Computed values

B1 rubidium fluoride
functional: DFT (r2SCAN)
computed band gap: 6.37 eV
expt.: band gap = 10.3 eV

PbZrO<sub>4</sub> (I4<sub>1</sub>/a)
functional: DFT (PBEsol)
density: 8.32 g/cm³
energy above competing phases: 43 meV/atom